First-principles data

When Pb2SeTe [R-3m] is calculated with HSE03, the computed electronic band gap is 0.67 eV. In experiments on PbSe0.5Te0.5 (alloy, Fm-3m), the band gap is 0.3 eV (300 K, optical gap).
We ran HSEsol on ZnHg2S2Se [P3m1] and found that its computed electronic band gap is 0.32 eV.
We ran HSE on a sheet of rucklidgeite (PbBi2Te4) [R-3m] (1 layer) and found that its computed electronic band gap is 1.38 eV. In the lab, PbBi2Te4 (R-3m) shows a band gap of 0.23 eV (an indirect gap, at 17 K, by angle-resolved photoemission, on a single crystal).
When the Sc2InN3 (11-20) surface [P3m1] (6.9 Å film) is calculated with HSE, the computed electronic band gap is 2.29 eV.